DFT results

Cd3Mg3S2Se4 [P3m1, #156], Cl_S (next to 4 Mg), 1 in 8 by HSE -> theoretical maximum gap around the Fermi energy 1.777 eV, theoretical occupied-unoccupied gap 0.000 eV
SnSr2O4 [Cmce, #64], Fe_Sn, 1 in 4 by r2SCAN+rVV10 (remark: doubtful) -> theoretical maximum gap around the Fermi energy 1.085 eV [expt.: undoped SnSr2O4 (Cmce): optical gap 4.6 eV (roughly, at an unstated temperature, by optical absorption)]
Sn2La2O7 [Fd-3m, #227] by PBE0 -> theoretical maximum gap around the Fermi energy 5.139 eV, theoretical occupied-unoccupied gap 5.139 eV [expt.: optical gap 3.93 eV (cubic, hydrothermal powder, 13 nm crystallites, from absorption edge, UV-vis diffuse reflectance)]
TaLi2O3 [C2/m, #12], V_Li[0] (site 3 of 3), 36-atom cell by HSEsol -> theoretical maximum gap around the Fermi energy 2.839 eV, theoretical occupied-unoccupied gap 0.169 eV, total magnetic moment per cell 0.999 μB, largest on-site spin moment 0.176 μB
Cs2MgCrH6 [P-3m1] by TASK -> theoretical maximum gap around the Fermi energy 1.449 eV, theoretical occupied-unoccupied gap 0.951 eV
Ba3W2O9 [R-3c] by HSE -> theoretical maximum gap around the Fermi energy 5.131 eV, theoretical occupied-unoccupied gap 5.131 eV
palmierite-type V2Ba3O8, Pt_V, 1 in 4 by PBE0-1/3 -> theoretical maximum gap around the Fermi energy 3.725 eV, theoretical occupied-unoccupied gap 3.725 eV, total magnetic moment per cell 1 μB, largest on-site spin moment 0.359 μB [expt.: undoped V2Ba3O8 (rhombohedral, R-3m): optical gap 4.0 eV (fundamental absorption boundary, optical absorption)]
Cu2O [Pn-3m] by evGW0@r2SCAN -> theoretical maximum gap around the Fermi energy 1.310 eV, theoretical occupied-unoccupied gap 1.310 eV [expt.: band gap 2.17 eV (cubic, 298 K)]
ordered Mg1.5Zn0.5SnO4 [Imm2, #44], V_Mg[0] (6-fold site), 28-atom cell by CAM-B3LYP (remark: doubtful) -> theoretical maximum gap around the Fermi energy 4.465 eV
α-SrSiO3, Au_Si (site 2 of 2), 1 in 6 by MS0 -> theoretical maximum gap around the Fermi energy 2.765 eV, theoretical occupied-unoccupied gap 1.102 eV
PbSe3 [Pnma], neutral Pb vacancy, 32-atom cell by r²SCAN -> theoretical maximum gap around the Fermi energy 0.222 eV, theoretical occupied-unoccupied gap 0.000 eV
TlNaO2 [I41/amd, #141], Zn_Na, 1 in 8 by GGA-PBEsol -> theoretical maximum gap around the Fermi energy 0.328 eV, theoretical occupied-unoccupied gap 0.000 eV
Ga7Te10 [R32, #155], V_Te[0] (site 1 of 5), 34-atom cell by GGA-PBEsol -> theoretical maximum gap around the Fermi energy 0.345 eV, theoretical occupied-unoccupied gap 0.345 eV
CuYBaSe3 [Cmcm, #63], Ca_Ba, 1 in 6 by GGA-PBEsol -> theoretical maximum gap around the Fermi energy 0.816 eV, theoretical occupied-unoccupied gap 0.816 eV
Ga2MnS2Se2 [P1, #1], V_Se[0] (site 1 of 2), 35-atom cell by HSE -> theoretical maximum gap around the Fermi energy 2.754 eV, theoretical occupied-unoccupied gap 2.754 eV, total magnetic moment per cell 25 μB, largest on-site spin moment 4.526 μB
ordered Cd0.6Hg0.4S0.4Se0.6 [R3m, #160], Zn_Cd (site 1 of 3), 11.1% Zn by HSE -> theoretical maximum gap around the Fermi energy 0.791 eV, theoretical occupied-unoccupied gap 0.791 eV
ordered AlP0.125As0.875 [R3, #146] by HSE -> theoretical maximum gap around the Fermi energy 1.118 eV, theoretical occupied-unoccupied gap 1.118 eV
scheelite-type WBaO4 [I41/a, #88], Ce_W, 1 in 4 by GGA-PBEsol -> theoretical maximum gap around the Fermi energy 2.319 eV, theoretical occupied-unoccupied gap 0.113 eV
IrKCs2Br6 [Fm-3m, #225], As_Ir, 1 in 4 by GGA-PBEsol -> theoretical maximum gap around the Fermi energy 1.490 eV, theoretical occupied-unoccupied gap 1.490 eV
PtTl2Cl6 [Fm-3m, #225] by HISS -> theoretical maximum gap around the Fermi energy 3.548 eV, theoretical occupied-unoccupied gap 3.548 eV
MgRa2Sb2 [Ibam, #72], Ge_Sb, 1 in 12 by HSE -> theoretical maximum gap around the Fermi energy 0.593 eV, theoretical occupied-unoccupied gap 0.593 eV, total magnetic moment per cell 1 μB, largest on-site spin moment 0.335 μB
BaO6Cl2 [Fdd2, #43], S_Cl, 1 in 8 by B3PW91 (remark: doubtful) -> theoretical maximum gap around the Fermi energy 3.427 eV
Mg3BN3 [P4/mmm, #123], Be_Mg (4-fold site), 1 in 12 by HSE12s -> theoretical maximum gap around the Fermi energy 1.487 eV, theoretical occupied-unoccupied gap 1.487 eV
Al3Sc4N7 [Cm, #8], V_Sc[0] (site 2 of 4), 42-atom cell by HSE (remark: doubtful: the moment doesn't fit the electron count, so bands are partly filled on this k-mesh) -> theoretical maximum gap around the Fermi energy 1.076 eV, theoretical occupied-unoccupied gap 0.000 eV, total magnetic moment per cell 0.750 μB, largest on-site spin moment 0.620 μB
TiK2As2 [Ibam, #72], In_Ti, 1 in 6 by HSE -> theoretical maximum gap around the Fermi energy 1.039 eV, theoretical occupied-unoccupied gap 0.000 eV
ordered Sn0.125Si0.875C [Pmm2, #25], Ge_Si (site 5 of 5), 3.57% Ge by HSE -> theoretical maximum gap around the Fermi energy 1.814 eV, theoretical occupied-unoccupied gap 1.814 eV
ordered CdS0.4Se0.4Te0.2 [Cm, #8], I_Te, 1 in 4 by HSE -> theoretical maximum gap around the Fermi energy 1.311 eV, theoretical occupied-unoccupied gap 0.000 eV
AlPS4 [C2/m, #12], P_i[0], 48-atom cell by HISS -> theoretical maximum gap around the Fermi energy 1.877 eV, theoretical occupied-unoccupied gap 1.877 eV, total magnetic moment per cell 1 μB
tetragonal PbTiO3 [P4mm], Ru substituting for Ti, 1 in 8 by CAM-B3LYP -> theoretical maximum gap around the Fermi energy 5.322 eV, theoretical occupied-unoccupied gap 5.322 eV, total magnetic moment per cell 2 μB, largest on-site spin moment 1.443 μB
SnSi9 [Cm] by HSE -> theoretical maximum gap around the Fermi energy 0.712 eV, theoretical occupied-unoccupied gap 0.712 eV
ordered In0.25Ga0.5Al0.25P [P3m1, #156], Pb_In, 1 in 4 by optB88-vdW -> theoretical maximum gap around the Fermi energy 0.373 eV, theoretical occupied-unoccupied gap 0.000 eV
Ni2CoNaO6 [C2/m, #12] by DD-RSH-CAM -> theoretical maximum gap around the Fermi energy 4.267 eV, theoretical occupied-unoccupied gap 4.267 eV